ScTh2Si2 [P4/mbm] by DFT-r2SCAN -> cell volume per atom 24 Å³/atom
ZnHgSi2As4 [I-4] by HSE06 with spin-orbit coupling -> difference between the direct and fundamental band gaps (HSE06+SOC) 0.00 eV, spin–orbit lowering of the HSE06 gap Eg 0.10 eV
Cu4Te5Se [Pmmn] by r2SCAN+rVV10 -> formation energy from the elements 0.0 eV atom⁻¹
YF3 [P-3c1], (11-20) surface by DFT-r2SCAN -> specific surface energy 0.7 J/m^2
BiGa4In12P15 [I-43m] by DFT-r2SCAN -> formation energy from the elements -0.4 eV atom⁻¹
Mo17ReS36 [P-6m2] by HSE06+D3 -> density 5.50 g/cm³, energy relative to competing phases 20 meV per atom
MoNaO3 [Cmcm], (010) surface plane by DFT-r2SCAN -> WF 3.2 eV
TaZn2Sr4SbO10F2 [Cm], (11-1) surface plane by DFT-r2SCAN -> specific surface energy 1.0 J/m^2
SnBaN2 [P4/nmm] by DFT-r2SCAN -> density 6.59 g/cm³, energy relative to competing phases 163 meV per atom, cohesive energy per atom 4.08 eV atom⁻¹
Nb3NiF18 [R-3] by r2SCAN+rVV10 -> modulus of rigidity 15 GPa, Young's modulus E 37 GPa
CoY31Ca16O64 [R-3m] by DFT-r2SCAN -> cell volume per atom 16 Å³/atom
CoLaGe [P4/nmm] by DFT-r2SCAN -> incompressibility 63 GPa
tungsten diarsenide [C2/m] by DFT-PBEsol -> modulus of rigidity 95 GPa, Young's modulus E 239 GPa
indium orthovanadate [Cmcm] by r2SCAN+rVV10 -> cell volume per atom 13 Å³/atom; vs experiment: volume = 13.53 Å³/atom (diffraction)
lanthanum orthotellurate [P321] by G₀W₀@r2SCAN -> calculated difference between the direct and fundamental G0W0 band gaps without excitonic effects 0.00 eV
Ba2Zr5N8 [C2/m] by a learned potential, on a structure that the potential relaxed and DFT didn't -> volume after relaxation with a machine-learning interatomic potential instead of DFT 14.98 Å³/atom, energy of formation ΔEf from a machine-learned interatomic potential at the geometry optimized with that potential rather than DFT -1.422 eV atom⁻¹, MLIP energy above competing phases (MLIP-relaxed structure, no DFT relaxation) 138 meV per atom
MoSn2La12SrO24 [P-1] by DFT-r2SCAN -> modulus of rigidity 39 GPa, Young's modulus E 106 GPa
SrCo2O4 [Pnma] by DFT-r2SCAN -> density 6.38 g/cm³, energy relative to competing phases 110 meV per atom, cohesive energy per atom 5.01 eV atom⁻¹
TaAu2LiO4 [C2/c] by DFT-HSE06 -> formation energy from the elements -1.7 eV atom⁻¹
RuZnSn [Cmcm] by DFT-r2SCAN -> net spin moment 0.0 μ_B/atom
In2Ta3C2 [R-3m] by DFT-r2SCAN -> calculated energy gap 0.0 eV
NaSr4GaAs2Te3 [Cccm] by r2SCAN+rVV10 -> net spin moment 0.0 μ_B/atom
Cs3TeSe [P-6] by G₀W₀@r2SCAN (with r2SCAN's spin-orbit coupling added) -> calculated G0W0+SOC direct band gap 3.18 eV, calculated direct QP gap minus fundamental QP gap (G_0W_0, SOC included) 0.18 eV
WTa2C3 [Pnma], (101) surface plane by DFT-r2SCAN -> specific surface energy 2.9 J/m^2